First-principles data

[r²SCAN] Fe5SiB2 (I4/mcm): net magnetization = 1.41 μB/atom [observed: saturation moment per atom = 1.169 μB (tetragonal Cr5B3-type, powder, 10 K, M(H) magnetisation)]
[r2SCAN+rVV10] hexagonal TlVCl3 (P63/mmc): net magnetization = 0.00 μB/atom
[r2SCANh] Mg16S15Br (I-43m): net magnetization = 0.00 μB/atom
[r²SCAN] Y2MgS3 (P-3m1): net magnetization = 0.00 μB/atom
[r²SCAN] triclinic Zr7MoO16 (P1) (remark: the magnetic order is undecided): net magnetization = 0.08 μB/atom
[HSE06] KSbO3 (R-3): net magnetization = 0.00 μB/atom
[r²SCAN] monoclinic Sc5AsSe5 (C2/m): net magnetization = 0.00 μB/atom
[r2SCAN+rVV10] Ga2SeS5 (P1): net magnetization = 0.00 μB/atom